Computed values

Mo₂O₃S₃ (Cmm2)
functional: r2SCAN+rVV10
volume: 21.9 Å³ per atom

La₂ScAl₃O₉ (Cmmm), under an applied pressure of 4 GPa
functional: MACE-MPA-0+D3(BJ) (machine-learned potential)
volume: 10.2 Å³ per atom

BaSi (Cmcm)
functional: DFT-PBE
volume: 31.9 Å³ per atom
lab value: volume 30.97 Å³/atom (diffraction)

CsAg₃O₂ (P3̄m1), -1.6% (0001) biaxial strain
functional: DFT-PBE
volume: 27.2 Å³ per atom

Hf2Sn2S7Te (Cm), at 6 GPa
functional: DFT-PBEsol
volume: 21.1 Å³ per atom

TiFeCoPt (P4mm)
functional: DFT-PBE
volume: 13.6 Å³ per atom

CsBiZr₂O₆ (P4/mmm)
functional: SevenNet-l3i5 (machine-learned potential)
volume: 15.0 Å³ per atom

ordered Mg₀.₂₅Cd₀.₂₅Zn₀.₅Te (Pm)
functional: DFT-PBE
volume: 32.3 Å³ per atom

Al₄N₃F₃ (C2), -1% (001) biaxial strain
functional: DFT-PBE
volume: 9.8 Å³ per atom

W₃Mo₄ (R3̄m)
functional: DFT-r2SCAN
volume: 16.2 Å³ per atom

ScHS₂ (Cmc2₁)
functional: PBE+D3(BJ)
volume: 18.9 Å³ per atom

Cu₂ZnSnS₄ (P4mm)
functional: rev-vdW-DF2
volume: 20.6 Å³ per atom
lab value: Cu2ZnSnS4 (I-4): volume 20.02 Å³/atom (293 K, diffraction)

NaScSn₂O₆ (I4̄2m)
functional: SevenNet-l3i5 (machine-learned potential)
volume: 12.4 Å³ per atom

B3 ZrC
functional: DFT-PBE
volume: 16.4 Å³ per atom
lab value: ZrC (Fm-3m): volume 12.98 Å³/atom (298 K, diffraction)

Si3GeSn2 (Imm2), +3% uniaxial strain along [010]
functional: DFT-PBEsol
volume: 25.1 Å³ per atom

SiTeH2 (P4/mmm)
functional: SCAN
volume: 15.4 Å³ per atom